Calculated properties

At the PBEsol level, Al6P2As3Sb in Pmm2, no. 25 shows an atomic volume of 23 Å³/atom. According to WC, ordered AuGa0.5Al0.5Se2 in I-42m, no. 121 has an atomic volume of 24 Å³/atom. At the HSE06 level, Ba4PdP in P2/m, no. 10 shows an atomic volume of 49 Å³/atom. At the SCAN level, RuRhP in F-43m shows an atomic volume of 14 Å³/atom. In the lab, SrSnO3 (Pnma) shows a volume of 13.07 Å³/atom (diffraction). According to LDA, strontium tin oxide (SrSnO3) in Cmcm, no. 63 has an atomic volume of 13 Å³/atom. According to LDA, ZrGeSb in P4/nmm (+2% uniaxial strain along [001]) has an atomic volume of 20 Å³/atom. At the MS-B86bl level, Ti7In in Fm-3m, no. 225 shows an atomic volume of 18 Å³/atom. In experiments on RbCl (Fm-3m), the volume is 35.63 Å³/atom (diffraction). At the PBEsol level, rubidium chloride (RbCl) in R3m, no. 160 shows an atomic volume of 35 Å³/atom. According to PET-OMat-S+D3(BJ) (machine-learned potential), ordered Hg0.8Zn0.2Se0.4Te0.6 in R3m, no. 160 ((11-20)-plane biaxial strain: -2%) has an atomic volume of 31 Å³/atom. According to PBEsol, MgTlBiCl6 in P312 (+2.4% biaxial strain in the (11-20) plane) has an atomic volume of 31 Å³/atom. At the AM05 level, ordered Ba0.5Ca0.5 in P4/mmm, no. 123 shows an atomic volume of 51 Å³/atom. At the OFR2 level, Ti2N2O in I4/mmm, no. 139 shows an atomic volume of 14 Å³/atom.